alpha-Na2B4O7 (P-1): calculated and measured properties

Volume: calculated: PBEsol 11.44 Å³/atom; r²SCAN0 11.07 Å³/atom; PET-MAD (a learned potential that was trained on r²SCAN), at its own relaxed structure and not DFT's 11.18 Å³/atom; r²SCANh 11.16 Å³/atom; optB88-vdW 11.24 Å³/atom; revTPSS 11.68 Å³/atom; HSE06 11.49 Å³/atom; PBE 11.86 Å³/atom; r²SCAN+rVV10 10.95 Å³/atom; PBE+D3 11.34 Å³/atom; r²SCAN 11.23 Å³/atom; MS2 11.25 Å³/atom; BLYP 12.2 Å³/atom; PBE0 11.48 Å³/atom | measured: 10.13 Å³/atom (diffraction); 11.34 Å³/atom (298 K, diffraction)
Formation energy: calculated: r²SCAN+rVV10 -2.548 eV/atom; PBE0 -2.458 eV/atom; LDA -2.628 eV/atom; PBE -2.358 eV/atom; rev-vdW-DF2 -2.457 eV/atom; B3LYP -2.588 eV/atom; r²SCAN+D3 -2.54 eV/atom; vdW-DF2 -2.562 eV/atom; r²SCAN -2.524 eV/atom; BLYP -2.48 eV/atom; HSE06 -2.457 eV/atom; LAK -2.505 eV/atom; PBEsol -2.411 eV/atom; BEEF-vdW -2.354 eV/atom | measured: -786.4 kcal/mol, or -2.623 eV/atom (formation enthalpy, β, triclinic); -3284.9 kJ/mol, or -2.6189 eV/atom (formation enthalpy, triclinic, 298 K); -777.7 kcal/mol, or -2.594 eV/atom (formation enthalpy, 298 K, crystalline); -3291 kJ/mol, or -2.624 eV/atom (formation enthalpy, triclinic, 298 K)
Density: calculated: r²SCAN+rVV10 2.35 g/cm³ | measured: 2.27 g/cm³ (298 K, crystalline)